DFT results

Task: estimate the HSE result for ZnCd3Si4As8 in C2.
Answer: crystallographic density D_x 4.950 g/cm³, average distance from each atom to its closest neighbor 2.418 Å, lattice parameter a 8.256 Å, cell parameter along the b axis 10.96 Å, lattice constant c 8.259 Å and conventional unit cell angle β 90.02 degrees

Task: estimate the SG4 result for a Pd3AuZn(001) slab in C2/c, no. 15 (9.0 Å thick film) (remark: doubtful: it includes the strain energy of another functional's geometry).
Answer: surface formation energy 1.4 J/m2

Task: estimate the r2SCAN+SOC result for the neutral platinum vacancy (V_Pt) (5-fold site) in La2Pt3AuAl4 in P-4m2, no. 115 (40-site supercell, all Δμ = 0 relative to the elemental phases) (remark: doubtful: it includes the strain energy of another functional's geometry).
Answer: E_f 3.3 eV

Q: What does r²SCAN give for the (11-20) surface of InGa4PSb4 in R3m (4.3 Å film)?
A: The valence band maximum below the vacuum level is 5.2 eV.

Q: What does MACE-MPA-0 (machine-learned potential) give for a Sc6Au5Ga(010) slab in Cmmm, no. 65 (14.3 Å thick film)?
A: The surface formation energy is 1.0 J/m2.

Task: estimate the mTASK result for a Cs2PdTe2(010) slab in Immm, no. 71 (16.4 Å thick film).
Answer: computed energy gap 1.1 eV

Task: estimate the GGA-PBEsol result for an InBiS2(100) slab in P2_1/m, no. 11 (12.5 Å thick film).
Answer: electronic DOS in a window of about ±0.2 eV centered on the Fermi energy 0.121 states/eV per atom

Q: What does r²SCAN give for Y6CoBi2 in P-62m, no. 189?
A: The E_f is -0.5 eV/atom.

Q: What does r²SCAN give for a TiPtAu(110) slab in I4mm, no. 107 (9.4 Å thick film)?
A: The electronic DOS in a window of about ±0.2 eV centered on the Fermi energy is 0.513 states/eV per atom.

Q: What does HSE give for an AgZn2GaO4(100) slab in I-42m, no. 121 (12.0 Å thick film)?
A: The surface formation energy is 1.2 J/m2.

Task: estimate the r2SCAN+rVV10 result for the (10-11) surface of Zr2N2Se in P63/mmc (6.1 Å film).
Answer: valence band maximum below the vacuum level 6.0 eV

Q: What does GGA-PBEsol give for palladium-site antimony (Sb_Pd) in PdSe2 in Pa-3, no. 205 (on 1 of 8 sublattice sites)?
A: The substitution energy is 1.2 eV.

Task: estimate the HSE result for neutral silver on the barium site (Ag_Ba) in BaAg2GeS4 in I222, no. 23 (32-site supercell, all Δμ = 0 relative to the elemental phases) (remark: doubtful: it includes the strain energy of another functional's geometry).
Answer: E_f 5.9 eV

Q: What does HSEsol give for the (311) surface of Mn3Pt in Pm-3m (5.4 Å film) (remark: doubtful)?
A: The work function φ is 4.0 eV.

Task: estimate the OFR2 result for tungsten-site iron (Fe_W) (6-fold site) in NbWS3Te in Pmm2, no. 25 (12.5% Fe-doped).
Answer: electronic DOS in a window of about ±0.4 eV centered on the Fermi energy 0.337 states/eV per atom

Task: estimate the BEEF-vdW result for Nb3WSeTe7 in Cm, no. 8.
Answer: electronic DOS in a window of about ±0.4 eV centered on the Fermi energy 0.650 states/eV per atom

Q: What does HSE12s give for aluminum-site indium (In_Al) in LaGaAl in P6_3/mmc, no. 194 (on 1 of 8 sublattice sites)?
A: The electronic DOS in a window of about ±0.4 eV centered on the Fermi energy is 0.467 states/eV per atom.

Q: What does r2SCAN+rVV10 give for Hf2NbAl in P4/mmm, no. 123?
A: The electronic DOS in a window of about ±0.4 eV centered on the Fermi energy is 0.968 states/eV per atom.

Q: What does MACE-MPA-0 (machine-learned potential) give for Be substituting for Ru in B2 TiRu in Pm-3m (1 in 16)?
A: The substitution energy is 1.6 eV.

Task: estimate the r²SCAN result for a VWTaC3(11-20) slab in P3m1, no. 156 (4.6 Å thick film).
Answer: work function φ 4.4 eV

Q: What does HSE give for the (11-20) surface of SrCaPtAl in R3m (12.9 Å film)?
A: The work function φ is 3.1 eV.

Q: What does vdW-DF-C09 give for Mg3ZnO4 in C2/c?
A: The computed maximum bandgap in the neighbourhood of the Fermi energy is 3.366 eV and the computed HOMO-LUMO gap is 3.366 eV.

Task: estimate the r2SCAN+SOC result for neutral platinum on the magnesium site (Pt_Mg) in Mg2Pt6B in P4/mmm, no. 123 (36-atom supercell).
Answer: electronic DOS in a window of about ±0.4 eV centered on the Fermi energy 0.542 states/eV per atom

Task: estimate the PBEsol+D3(BJ) result for CdHg2Se2Te in Cmc2_1, no. 36 (remark: doubtful: it includes the strain energy of another functional's geometry).
Answer: E_f -0.2 eV/atom

In experiments on CaSnO3 (R-3), the band gap is 4.4 eV (powder, optical absorption).
Q: What does r2SCAN+rVV10 give for ilmenite-type CaSnO3?
A: The computed maximum bandgap in the neighbourhood of the Fermi energy is 3.747 eV and the computed HOMO-LUMO gap is 3.747 eV.

Q: What does vdW-DF2 give for a CoPdNi2(110) slab in P4/mmm, no. 123 (3.6 Å thick film) (remark: doubtful: it includes the strain energy of another functional's geometry)?
A: The surface formation energy is 1.4 J/m2.

Task: estimate the PET-OMat-S (machine-learned potential) result for a neutral C vacancy (site 3 of 3) in Zr2Nb2C3 in R3m (28-atom cell, from the pure elements).
Answer: E_f 1.6 eV

Task: estimate the PBEsol+DMFT result for Zr substituting for Hf in HfCo4Al3 in P4/mmm (1 in 4).
Answer: largest persistent d-electron local moment in the paramagnet 0.235 μ_B and max. d-shell μ_inst 1.373 μ_B

In experiments on undoped InSe (P63/mmc), the band gap is 1.34 eV (12 K, photoluminescence).
Q: What does DD-r2SCANH give for indium-site scandium (Sc_In) in beta-InSe (on 1 of 16 sublattice sites)?
A: The computed maximum bandgap in the neighbourhood of the Fermi energy is 1.607 eV and the computed HOMO-LUMO gap is 1.607 eV.

Q: What does r²SCAN give for tantalum-site zirconium (Zr_Ta) in TiTaV2Ge2 in P4mm, no. 99 (on 1 of 4 sublattice sites)?
A: The electronic DOS in a window of about ±0.4 eV centered on the Fermi energy is 0.470 states/eV per atom.

Task: estimate the rVV10 result for indium-site iridium (Ir_In) (6-fold site) in In3Se4 in R-3m, no. 166 (on 1 of 12 sublattice sites) (remark: doubtful).
Answer: substitution energy 1.0 eV

Task: estimate the GGA-PBEsol result for Ru substituting for Ir (site 2 of 2) in TiCrIr6 in P4/mmm (1 in 24) (remark: doubtful).
Answer: net magnetic moment of the simulation cell (spin only) 0.733 μ_B and maximum spin magnetic moment on a single atom 0.339 μ_B